ordered Hf₀.₅Ti₀.₅Te₂ (space group P2/m), at 4.5 GPa by r²SCAN+D3(BJ) -> a 6.304 Å, cell parameter along the b axis 3.761 Å, c-axis lattice parameter 6.542 Å, density 7.886 g/cm^3, mean NN distance 2.759 Å, minimum first-shell coordination distance d_min of Ti 2.742 Å [experimental value: Hf0.5Ti0.5Te2 (P2/m): c = 6.578 Å (X-ray diffraction, on the paper's own axes)]
hafnium indium carbide MAX phase by DFT (r2SCAN) -> a 3.314 Å, c-axis lattice parameter 14.80 Å, density 11.42 g/cm^3, mean NN distance 2.484 Å, minimum first-shell coordination distance d_min of Hf 2.268 Å, longest Hf–X distance (X = first-shell neighbor) 2.268 Å [experimental value: a = 3.304 Å (powder, X-ray diffraction), density 11.57 g/cm³ (theoretical density from lattice parameters)]
NaLiAu2F8 (space group C2/m), +3.6% biaxial strain in the (001) plane by hybrid DFT (HSE06) -> a 9.670 Å, cell parameter along the b axis 6.829 Å, c-axis lattice parameter 7.190 Å, density 5.143 g/cm^3, mean NN distance 1.947 Å, minimum first-shell coordination distance d_min of F 1.910 Å
ordered Hf₀.₅Zr₀.₅SSe (space group Cm), +1% uniaxial strain along [010] by HSE06+D3 -> a 13.87 Å, cell parameter along the b axis 3.735 Å, c-axis lattice parameter 6.386 Å, density 5.547 g/cm^3, mean NN distance 2.579 Å, minimum first-shell coordination distance d_min of S 2.525 Å
Sn₃As₄ (space group P4̄3m) by DFT (r2SCAN) -> a 5.815 Å, density 5.539 g/cm^3, mean NN distance 2.653 Å
MnAlF₅ (space group Immm), +0.8% biaxial strain in the (100) plane by hybrid DFT (HSE06) -> a 3.586 Å, cell parameter along the b axis 6.356 Å, c-axis lattice parameter 7.654 Å, density 3.368 g/cm^3, mean NN distance 1.838 Å, minimum first-shell coordination distance d_min of F 1.788 Å [experimental value: unstrained MnAlF5 (Ama2): density 3.52 g/cm³ (pycnometry)]
bismuth fluoride (space group Cmcm) by DFT (r2SCAN) -> a 3.819 Å, cell parameter along the b axis 7.866 Å, c-axis lattice parameter 7.248 Å, density 8.114 g/cm^3, mean NN distance 2.305 Å, average distance from Bi to its 9 nearest neighbors 2.424 Å [experimental value: BiF3 (phase not stated): density 8.3 g/cm³]
ordered Sr₀.₅Ca₀.₅TiO₃ (space group Pmc2₁) by DFT (r2SCAN) -> a 7.712 Å, cell parameter along the b axis 5.474 Å, c-axis lattice parameter 5.498 Å, density 4.571 g/cm^3, mean NN distance 2.014 Å
Sc2VPd3 (space group P2/m) by DFT (r2SCAN) -> a 4.450 Å, cell parameter along the b axis 3.374 Å, c-axis lattice parameter 7.112 Å, density 7.542 g/cm^3, mean NN distance 2.762 Å, average distance from V to its 8 nearest neighbors 2.812 Å
B₂PAs (space group I4̄2d) by DFT (r2SCAN) -> a 4.659 Å, c-axis lattice parameter 9.305 Å, density 4.193 g/cm^3, mean NN distance 1.993 Å, minimum first-shell coordination distance d_min of B 1.968 Å, longest B–X distance (X = first-shell neighbor) 2.067 Å
elemental silicon-III, +2.4% uniaxial strain along [111] by DFT (r2SCAN) -> a 6.679 Å, density 2.506 g/cm^3, mean NN distance 2.322 Å, minimum first-shell coordination distance d_min of Si 2.319 Å, longest Si–X distance (X = first-shell neighbor) 2.418 Å, average lateral strain -0.407 % [experimental value: Si (Si-III (gamma), cubic, Ia-3): density 2.559 g/cm³ (metastable, after pressure release); unstrained Si (bc8, Ia-3): a = 6.636 Å]
ordered In₀.₅Al₀.₂₅Ga₀.₂₅P₀.₅Sb₀.₅ (space group Cm), -2.4% biaxial strain in the (010) plane by hybrid DFT (HSE06) -> a 13.81 Å, cell parameter along the b axis 4.303 Å, c-axis lattice parameter 7.177 Å, density 4.995 g/cm^3, mean NN distance 2.478 Å, minimum first-shell coordination distance d_min of Sb 2.605 Å
ordered Ga₀.₄Sc₀.₄Al₀.₂N (space group R3m) by DFT (r2SCAN) -> a 3.048 Å, c-axis lattice parameter 37.13 Å, density 5.442 g/cm^3, mean NN distance 2.136 Å, minimum first-shell coordination distance d_min of Ga 2.117 Å, longest Ga–X distance (X = first-shell neighbor) 2.151 Å
YbNi₄Zn (space group F4̄3m) by DFT (PBEsol) (remark: doubtful) -> a 6.772 Å, avg. NN distance at the Zn site (16 neighbors) 2.837 Å
Al₄NP₃ (space group Amm2) by DFT (r2SCAN) -> a 3.669 Å, cell parameter along the b axis 7.378 Å, c-axis lattice parameter 10.37 Å, density 2.543 g/cm^3, mean NN distance 2.144 Å
Hf2SSe2Te (space group P3m1) by r²SCAN+rVV10 -> a 3.772 Å, c-axis lattice parameter 12.71 Å, density 7.155 g/cm^3, mean NN distance 2.662 Å